According to EAM (force field), TiCo2 (I41/amd) has a volume of 13 Å³/atom. Experimentally, TiCo2 (Fd-3m) has a volume of 12.55 Å³/atom (diffraction).